Calculated properties

crystal	symmetry	method	remark	theoretical band gap [eV]	experiment
Nd2W2O9	P21/c	HSE06	4f levels left out	4.79	-
H3S2	No. 1	HSE06	-	4.66	-
HfZrSi2	No. 11	HSE06	-	0.00	-
CsRb2Np3O12	R-3m	HSE06	-	2.81	-
Cu2SbAs	No. 38	HSE06	-	0.00	-
wolframite-type magnesium tungsten oxide	-	HSE06	-	4.87	optical gap 4.17 eV (at an unstated temperature, by ultraviolet–visible spectroscopy, on a sample made by solid-state reaction)
Sr2Sb2Te	No. 139	r2SCAN+rVV10	-	0.00	-
ScTi2TaN4	No. 10	HSE06	-	0.00	-
Pa2VO6	Pnnm	HSE06	-	1.76	-
BaCdIn2Cl6	No. 148	HSE06	-	3.88	-
Tl2InBr5	No. 107	HSE06	-	3.55	-
CsNaLiAs	No. 11	HSE06	-	1.09	-